Computed values

HSE06 run on Fr2Ni3S4 (space group Fmmm), neutral Fr vacancy, 36-atom cell (remark: doubtful: the run may have ended in a false, metastable or unconverged electronic or spin state) finished: calculated widest gap near the Fermi level = 2.240 eV, calculated gap between filled and empty levels = 0.000 eV
HSE06 run on Hg2Zn5Se2Te5 (space group P1), neutral Hg vacancy (next to 1 Se and 3 Te), 28-atom cell (remark: doubtful: the run may have ended in a false, metastable or unconverged electronic or spin state) finished: calculated widest gap near the Fermi level = 1.170 eV, calculated gap between filled and empty levels = 0.000 eV
HSE06 run on 2H-gallium(III) phosphide finished: calculated widest gap near the Fermi level = 2.279 eV, calculated gap between filled and empty levels = 2.279 eV [measured: GaP (P63mc): band gap = 2.19 eV (nanostructure, film, 10 K, photoluminescence excitation)]
r2SCAN run on monoclinic Al₂Ga₄P₃Sb₃ (space group Cm), Si substituting for Al (next to 4 Sb), 25% Si finished: calculated widest gap near the Fermi level = 0.917 eV, calculated gap between filled and empty levels = 0.000 eV
PBE0-1/3 run on monoclinic AlGaSSe₂ (space group Cc), neutral missing Al atom, 30-atom cell finished: calculated widest gap near the Fermi level = 2.218 eV, calculated gap between filled and empty levels = 2.218 eV, net spin moment of the cell = 1 μB, largest spin moment on one atom = 0.383 μB
HSE06 run on LiCO2 (space group P21/c), N substituting for C, 1 in 8 (remark: doubtful) finished: calculated widest gap near the Fermi level = 2.509 eV
PBE0 run on stannite-type copper zinc tin selenide (remark: doubtful) finished: calculated widest gap near the Fermi level = 1.222 eV [measured: Cu2ZnSnSe4 (tetragonal, I-4): band gap = 1.0 eV]
RS-DDH run on monoclinic AlGa₂In₂N₅ (space group Cm), C substituting for N (next to 2 Ga and 2 In), 1 in 25 finished: calculated widest gap near the Fermi level = 1.453 eV, calculated gap between filled and empty levels = 1.453 eV, net spin moment of the cell = 1 μB, largest spin moment on one atom = 0.404 μB